ZrSnS₄ (space group P3̄m1, no. 164), cell parameters taken from ZrSnSe₄
functional: DFT (r2SCAN)
calculated smallest direct gap: 1.871 eV

Ta₃NbO₁₀ (space group Cm, no. 8), (100) plane strained biaxially by +1.5%
functional: DFT (r2SCAN)
calculated smallest direct gap: 2.343 eV

zinc-blende GaN (space group F-43m)
functional: hybrid DFT (HSE06)
calculated smallest direct gap: 2.784 eV
experimental value: band gap = 3.3 eV (zincblende, 0 K)

Mo₄SSe₅Te₂ (space group P3m1, no. 156)
functional: PBE0@PBE
calculated smallest direct gap: 2.290 eV

lithium metathioborate (LiBS₂) (space group P3m1, no. 156), uniaxial strain ∥ [0001]: +1%
functional: HSE06@PBE
calculated smallest direct gap: 2.414 eV

BiTeCl (space group P63mc), -0.8% biaxial strain in the (0001) plane
functional: GW (G₀W₀@LDA)
calculated smallest direct gap: 1.867 eV
experimental value: unstrained BiTeCl (polar hexagonal layered, P63mc): band gap = 0.7 eV (optical spectroscopy)

Ba₃ZrPb₂O₉ (space group P3̄m1, no. 164)
functional: DFT (PBEsol)
calculated smallest direct gap: 1.126 eV

KLaHf₂O₆ (space group Amm2, no. 38), external pressure of 4 GPa
functional: PBE0
calculated smallest direct gap: 6.117 eV

ThOSe (space group P4/nmm), on the lattice of ThOTe
functional: PBE0
calculated smallest direct gap: 2.670 eV
experimental value: unstrained ThOSe (P4/nmm): band gap = 1.65 eV (single crystal, single-crystal optical absorption)

Ga4TeSeS2 (space group P3m1), -1.6% biaxial strain in the (0001) plane
functional: HSE06@PBE
calculated smallest direct gap: 1.032 eV

tetragonal strontium magnesium tungstate, (001) plane strained biaxially by -3.6%
functional: PBE0@PBE
calculated smallest direct gap: 5.716 eV
experimental value: unstrained Sr2MgWO6 (I4/m): optical gap = 3.6 eV (at room temperature, from the onset of optical absorption)

SiGeO4 (space group Cmmm)
functional: PBE0@PBE
calculated smallest direct gap: 5.393 eV

cubic barium zirconate, (111) plane strained biaxially by +2%
functional: GW (G₀W₀@PBEsol)
calculated smallest direct gap: 4.639 eV
experimental value: unstrained BaZrO3 (cubic perovskite, Pm-3m): smallest direct gap = 5.3 eV (Γ-Γ)

InSbSeTe₂, two-dimensional crystal
functional: WC
calculated smallest direct gap: 0.625 eV

Cs3As (space group Fm-3m), at 2 GPa
functional: DFT (LDA)
calculated smallest direct gap: 1.028 eV

titanium dioxide (TiO₂) (space group I4₁/amd, no. 141), cell parameters taken from HfO₂
functional: DFT (LDA)
calculated smallest direct gap: 2.010 eV
experimental value: unstrained TiO2 (anatase, I41/amd): smallest direct gap = 3.5 eV